WYB2 (Pnma, no. 62)
functional: GGA-PBE
volume per atom: 13.2 Å³ per atom

SnTl4Se3S (Cc, no. 9)
functional: HSE
theoretical direct band gap: 1.82 eV

serrabrancaite (MnPO4·H2O)
functional: r²SCAN
largest atomic magnetic moment: 3.26 μ_B
magnetisation μ_0M: 0.00 T
E(lowest non-FM order) − E(FM): -13 meV per magnetic atom

ZnCu2Ni (P4/mmm, no. 123)
functional: GGA-PBE
volume per atom: 12.0 Å³ per atom
lab value: volume = 12.01 Å³/atom (diffraction)

MgCuLiF6 (P-31c, no. 163)
functional: r²SCAN
volume per atom: 10.0 Å³ per atom

Sr3EuS4 (Pm-3m)
functional: GGA-PBE
volume per atom: 27.2 Å³ per atom

MoTa3B4 (Pmm2, no. 25)
functional: GGA-PBE
enthalpy of formation: -0.74 eV per atom

CsLuS2 (P63/mmc)
functional: r²SCAN+rVV10
enthalpy of formation: -2.13 eV per atom